DFT results

Formula	Space group	System	Functional	Remark	Calculated direct band gap [eV]	experiment
ordered PbSe₀.₈Te₀.₂	I4̄m2, #119	-	GGA-PBEsol	-	0.430	-
ordered CsSnCl₁.₅I₁.₅	P4̄m2, #115	-	r²SCAN	-	0.434	-
Mg₆ZnO₇	C2/m, #12	+1% equibiaxial strain in (100)	GGA-PBEsol	-	3.835	-
La₂TaPO₈	Cm, #8	-	PBEsol0	-	5.530	-
ordered Ga₀.₅Al₀.₅Sb	P3m1, #156	-	WC	doubtful: the gap is so narrow that the bands may be crossed or inverted	0.106	-
InGaS2	P-3m1	-	GW (G0W0 from PBE)	-	1.927	-
PbSnO₃	R32, #155	-	GW (G0W0 from PBEsol)	-	2.254	PbSnO3 (Fd-3m): band gap = 2.8 eV (powder, UV-vis diffuse reflectance)
Ge3Si3P4As2	-	sheet	HSE06@PBE	-	2.520	-
Ca₅ZnO₆	P6̄m2, #187	-	HSE06@PBE	-	3.991	-
ordered Zr₀.₂₅Ti₀.₇₅S₂	-	nanosheet	HSE	-	1.014	-
LaY₂GaO₆	P3m1, #156	-	HSEsol	-	3.422	-
ordered Sn₀.₇₅Ge₀.₂₅O₂	C2/m, #12	biaxially strained by +3% in the (001) plane, cell otherwise fixed	HSE06@PBE	-	1.901	-
SnGe2Si3N8	Pm	-1% uniaxial strain along [001]	HSE06@PBE	-	3.868	-
ordered In₀.₇₅Ga₀.₂₅Te	I422, #97	+3% equibiaxial strain in (110)	LDA	doubtful: the gap is so narrow that the bands may be crossed or inverted	0.333	-
ordered Y₂Mg₀.₅Zn₀.₅S₄	F4̄3m, #216	ε_[111] = -0.75%, uniaxial	HSE06@PBE	-	2.158	-
ZnIn2O4	Pnma	+2.4% uniaxial strain along [100]	r²SCAN	-	1.150	-
Al₂S₃	Cc, #9	-	HSE06@PBE	-	3.917	Al2S3 (α, P61): band gap = 4.1 eV (300 K)
CaF₂	P4₂/mnm, #136	biaxially strained by +3.6% in the (001) plane, cell otherwise fixed	GGA-PBE	-	6.523	unstrained CaF2 (Fm-3m): smallest direct gap = 12.1 eV (far-UV reflectance)
Rb₂Ni₃S₄	Fmmm, #69	ε_[010] = -1.5%, uniaxial	GGA-PBEsol	-	0.856	-
Li₆MgCl₈	Fm3̄m, #225	-2.25% equibiaxial strain in (110)	HSEsol	-	7.617	-
OsSe₂	Pnnm, #58	in the unit cell of FeSe₂	B3LYP	-	2.284	-
ordered Ga₀.₇₅Al₀.₂₅N	P4̄3m, #215	+2% equibiaxial strain in (110)	HSE06@PBE	-	3.447	Ga0.75Al0.25N (alloy, P63mc): band gap = 3.95 eV (film, 106 nm, 300 K, spectroscopic ellipsometry)
SnGa₂O₄	Ama2, #40	-	PW91	-	3.108	-
InGa₃Al₂P₆	P3m1, #156	-	AM05	-	1.013	-